DFT results

We ran PBEsol on a (010) slab of platinum palladium telluride PtPdTe4 (P2_1/c, no. 14) (10.2 Å slab) and found that its computed band gap is 0.0 eV.

When Ga3As2Sb (I-4m2) is calculated with PBEsol, the lattice constant a is 4.132 Å, the lattice constant c is 17.44 Å, the density is 5.363 g/cm³, the mean distance to the nearest neighbour is 2.508 Å and the shortest distance between two atoms is 2.488 Å.

We ran r2SCAN on Sn2Si3Ge11 (Pm, no. 6) and found that its density is 4.915 g/cm³, its mean distance to the nearest neighbour is 2.452 Å, its lattice constant a is 7.029 Å, its lattice constant b is 4.048 Å, its lattice constant c is 13.31 Å and its β of the conventional cell is 90.03 °.

When V_Li (q = 0) (next to 6 Li and 4 N) in Li16Nb2N8O (R-3, no. 148) (27-atom simulation cell, with respect to the elemental phases) is calculated with SevenNet-l3i5 (machine-learned potential), the formation energy is 1.9 eV.

We ran WC on a (10-10) slab of wurtzite indium monoantimonide (4.0 Å slab) (remark: doubtful: it includes the strain energy of another functional's geometry) and found that its surface energy is 0.4 J/m².

We ran PBE+D3(BJ) on Cu2GaBSe4 (I-4, no. 82) (remark: without LO-TO splitting) and found that its highest zone-center phonon is 536 cm⁻¹.

When Ge_Sn (next to 5 S and 1 Se) in a sheet of Sn2S3Se (site fraction 1/12) is calculated with PBEsol, the lattice constant a is 3.669 Å, the lattice constant b is 12.68 Å, the height between the outermost atoms is 3.293 Å, the mean distance from the doped site to its 6 nearest neighbours is 2.467 Å and the change in area per atom is -1.078 %.

When a (100) slab of Ga2Al3P2As3 (Imm2, no. 44) (6.0 Å slab) is calculated with PBEsol, the ionization energy is 5.3 eV.

When B_S (q = 0) (site 1 of 4) in BaB2S4 (Cc, no. 9) (28-atom supercell) is calculated with PBEsol, the mean outward shift of the defect site's first shell of neighbours is -0.096 Å and the largest shift of a host atom is 0.890 Å.

When an atomically thin sheet of In3Al2GaSe4Te2 is calculated with PBEsol, the electron effective mass is 0.21 electron masses.

When Mn_Cu in cuprite red copper oxide (site fraction 1/16) is calculated with PBE (remark: doubtful: it includes the strain energy of another functional's geometry), the substitution energy is -0.3 eV.

When La_Ca in calcium bismuth niobium oxide Ca2BiNbO6 (Amm2, no. 38) (site fraction 1/8) is calculated with HSE06, the computed gap between filled and empty levels is 1.667 eV, the net spin moment of the cell is 1 μB and the largest spin moment on one atom is 0.338 μB.

When a (11-20) slab of GaAlNP (P3m1, no. 156) (5.3 Å slab) is calculated with PBEsol+D3, the ionization energy is 5.4 eV.

When Pt_Ru in SiRu (P4/mmm, no. 123) (doped at 1 in 16, biaxially strained by -0.8% in the (001) plane) is calculated with PBEsol (remark: doubtful), the density of states within about 0.4 eV of the Fermi level is 0.269 states/eV per atom.

When Bi_Ge (next to 4 Ge) in Ge3Si (R3m, no. 160) (site fraction 1/21) is calculated with PET-MAD-S 1.6 (machine-learned potential), the substitution energy is 1.3 eV.

When the (0001) surface of In3Sr (P63/mmc) (10.0 Å film) is calculated with PET-OMAD-S (machine-learned potential), the surface energy is 0.5 J/m².

When a (11-20) slab of cadmium mercury sulfide CdHgS2 (P3m1, no. 156) (6.2 Å slab) is calculated with PBEsol, the ionization energy is 5.9 eV.

When an atomically thin sheet of 1T-niobium(IV) selenide (2 monolayers) is calculated with LDA, the density of states within about 0.2 eV of the Fermi level is 0.568 states/eV per atom.

When HfSSe (P2_1/m, no. 11) is calculated with rev-vdW-DF2, the computed smallest direct gap is 0.935 eV.

We ran PBE on a (10-10) slab of intermetallic MgAg (R-3m, no. 166) (3.5 Å slab) (remark: doubtful: it includes the strain energy of another functional's geometry) and found that its surface energy is 0.7 J/m².

We ran PBE on CeTe (Fm-3m) and found that its density of states within about 0.2 eV of the Fermi level is 3.856 states/eV per atom, its spin polarisation near the Fermi level is 76.43 % and its largest spin moment on one atom is 0.866 μB. In experiments on CeTe (Fm-3m), the ordered moment is 0.3 μB (for Ce, at a low temperature).

When a (110) slab of zircon gadolinium orthovanadate (10.3 Å slab) is calculated with LAK, the largest spin moment on one atom is 6.703 μB.

When Sb_Sn (next to 1 Si and 3 Sn) in tin silicide Sn2Si3 (C2/m, no. 12) (site fraction 1/12) is calculated with r2SCAN, the density of states within about 0.4 eV of the Fermi level is 0.162 states/eV per atom.

We ran PBE on Ga_Pb in PbSiGe2 (R3m, no. 160) (25% Ga-doped) and found that its lattice constant a is 4.147 Å, its lattice constant c is 20.91 Å, its mean distance from the doped site to its 4 nearest neighbours is 2.498 Å and its change in volume per atom is -4.691 %.

We ran PBE on a (10-10) slab of diiron silicide (P-3m1, no. 164) (6.8 Å slab) and found that its work function is 4.6 eV.

When a (11-20) slab of zirconium tungsten nitride ZrWN2 (P-6m2, no. 187) (3.6 Å slab) is calculated with PBEsol, the surface energy is 1.5 J/m².

When a sheet of WSeTe is calculated with rev-vdW-DF2 (remark: doubtful), the electron affinity is 4.2 eV.

We ran PW91 on intermetallic YTaW4 (F-43m, no. 216) and found that its density of states within about 0.4 eV of the Fermi level is 0.474 states/eV per atom.

We ran r2SCAN+rVV10 on V_F (q = 0) in cobalt titanium fluoride CoTiF6 (Fm-3m, no. 225) (32-atom supercell) (remark: not the ground state) and found that its density of states within about 0.4 eV of the Fermi level is 0.364 states/eV per atom, its spin polarisation near the Fermi level is -62.26 %, its net spin moment of the cell is 11 μB and its largest spin moment on one atom is 2.539 μB.

We ran PBE+D3(BJ) on a (11-20) slab of Al4AsSb3 (R3m, no. 160) (8.5 Å slab) and found that its ionization energy is 5.0 eV.

We ran TPSS on Sr_Ba in barium manganese antimonide BaMn2Sb2 (I4/mmm, no. 139) (site fraction 1/5) and found that its computed gap between filled and empty levels is 0.084 eV.

We ran PBEsol+D3(BJ) on Sn4S2TeSe5 (Pm, no. 6) (remark: doubtful: it includes the strain energy of another functional's geometry) and found that its energy of mixing from Sn2SSe3 and Sn2STe3 in the P2/m structure is 12.43 meV/atom.